At the r²SCAN+SOC level, the point defect As(Si) (site 2 of 2) in Ti10Ge3Si3 (space group Amm2) (1/6 substitution) (remark: doubtful: it includes the strain energy of another functional's geometry) shows a substitution energy of -0.59 eV. At the r²SCAN+D3(BJ)-ATM level, the point defect Cd(Zn) (site 2 of 3) in modified spinel zinc orthosilicate (1/8 substitution) shows a substitution energy of 1.02 eV. According to GGA-PBEsol, Sr2YScAu4Zn4 (space group C2/m) has a near-Fermi-level density of states (DOS, window half-width ≈ 0.4 eV) of 0.677 states/eV per atom, a Hill-averaged shear modulus G_H of 19.36 GPa, an E_VRH of 52.94 GPa, a highest Gamma-point phonon wavenumber of the calculated cell of 204.2 1/cm, an excess enthalpy over a mechanical mixture of P-3m1 SrYAu2Zn2 and P-3m1 SrScAu2Zn2 of 5.659 meV per atom and a Hill-averaged Poisson ratio of 0.367. At the HISS level, the (100) facet of indium orthotantalate (space group Cmmm) (d_slab = 16.9 Å) shows a theoretical direct gap E_g,dir of 2.554 eV. According to HSE, Bi substituting for Te in HgZn3Se3Te (space group P3m1) (1 in 4) (remark: doubtful) has a M_tot per cell of 0.005 μB and a maximum site-projected spin moment of 0.003 μB. According to rev-vdW-DF2, a sheet of NbMoS4 (space group Pmmn) (1 layer) has a work function φ of 6.23 eV. According to vdW-DF-C09, MgIr2In (space group Fm-3m) has a near-Fermi-level density of states (DOS, window half-width ≈ 0.4 eV) of 0.375 states/eV per atom. At the r²SCAN+rVV10 level, the point defect Ta(Ti) in iron(III) titanate (space group C2/c) (1/4 substitution) shows a M_tot per cell of 0.962 μB and a maximum site-projected spin moment of 3.872 μB. At the GGA-PBEsol level, the (010) facet of beta-YF3-type gadolinium trifluoride (d_slab = 10.4 Å) shows a surface energy of 0.53 J/m2. At the GGA-PBEsol level, the point defect C(N) in Ti2InN (space group R3m) (1/7 substitution) (remark: doubtful: the average over energy may be far from the value at the Fermi level itself, and can even change the other way) shows a near-Fermi-level density of states (DOS, window half-width ≈ 0.4 eV) of 0.519 states/eV per atom. According to r²SCAN+SOC, the point defect S(Se) (3-fold site) in Pt4CuSe8 (space group R-3m) (1/16 substitution) (remark: doubtful: the k-mesh, or the interpolation on it, may be too coarse) has a near-Fermi-level density of states (DOS, window half-width ≈ 0.4 eV) of 0.257 states/eV per atom. According to GGA-PBEsol, Zr2Ti2MoC4 (space group Cm) has a ΔE_f of -0.70 eV atom⁻¹. At the r²SCANh level, a neutral As-on-Sb antisite (site 1 of 4) in Ga8AsSb7 (space group Amm2) (32-atom cell) shows a theoretical maximum bandgap in the neighbourhood of the Fermi energy of 0.630 eV and a theoretical E_gap (HOMO-LUMO) of 0.630 eV. At the GGA-PBEsol level, a neutral O vacancy (site 2 of 2) in AgSbO3 (space group C2/m) (30-atom cell) shows a theoretical maximum bandgap in the neighbourhood of the Fermi energy of 0.743 eV and a theoretical E_gap (HOMO-LUMO) of 0.743 eV. Experiment gives undoped AgSbO3 (ilmenite, R-3) a band gap of 2.5 eV (ceramic, 300 K, spectroscopic ellipsometry). At the LDA level, W5Ir4Ni (space group P4/mmm) shows a near-Fermi-level density of states (DOS, window half-width ≈ 0.2 eV) of 0.569 states/eV per atom. According to vdW-DF2, the point defect Zr(Sn) in Sn6SiO8 (space group I-4m2) (1/12 substitution) (remark: doubtful) has a M_tot per cell of 0.443 μB and a maximum site-projected spin moment of 0.070 μB. According to r²SCAN, BaAgPdZn2 (space group F222) has a mass density of 7.271 g cm⁻³, a mean nearest-neighbour distance of 2.781 Å, an average distance d_avg from Ag to the 4 nearest atoms of 2.616 Å and an average distance d_avg from Pd to the 4 nearest atoms of 2.616 Å. At the r²SCAN level, the (11-20) surface of Ba2Pd6GeAs (space group R-3m) (10.0 Å film) shows a mean nearest-neighbour distance of 2.607 Å, a separation of the film's two opposite outermost atomic planes of 9.223 Å and a shortest interatomic contact of 2.424 Å. According to LDA, the (11-20) facet of La2CuSi (space group R3m) (d_slab = 8.4 Å) has a near-Fermi-level density of states (DOS, window half-width ≈ 0.2 eV) of 0.834 states/eV per atom. According to r²SCAN, the neutral point defect Ca(Pt) (site 2 of 3) in Ca2MnPt4Ga3 (space group P-4m2) (cell size N_atoms = 30) has a near-Fermi-level density of states (DOS, window half-width ≈ 0.4 eV) of 0.426 states/eV per atom, an electron spin polarization in an energy window around E_F of -7.72 %, a M_tot per cell of 13.13 μB and a maximum site-projected spin moment of 4.096 μB. At the r²SCAN level, the point defect B(Li) in trigonal LN (1/8 substitution) shows a theoretical maximum bandgap in the neighbourhood of the Fermi energy of 3.446 eV and a theoretical E_gap (HOMO-LUMO) of 0.000 eV. In experiments on undoped LiNbO3 (R3c), the optical gap is 3.7 eV (298 K). At the HSE level, the (001) surface of ZnWO4 (space group P21/c) (10.3 Å film) shows a theoretical band gap of 3.88 eV. According to r²SCAN, a neutral Ta vacancy (site 1 of 2) in Ta3Nb2C5 (space group Immm) (50-atom cell, from the pure elements) has a ΔE_f of 3.85 eV. At the HSE level, the neutral point defect P(Ca) in CaRh4P3 (space group P4/mmm) (32-atom cell, chemical potentials of the pure elements) (remark: doubtful: it includes the strain energy of another functional's geometry) shows a ΔE_f of 4.04 eV.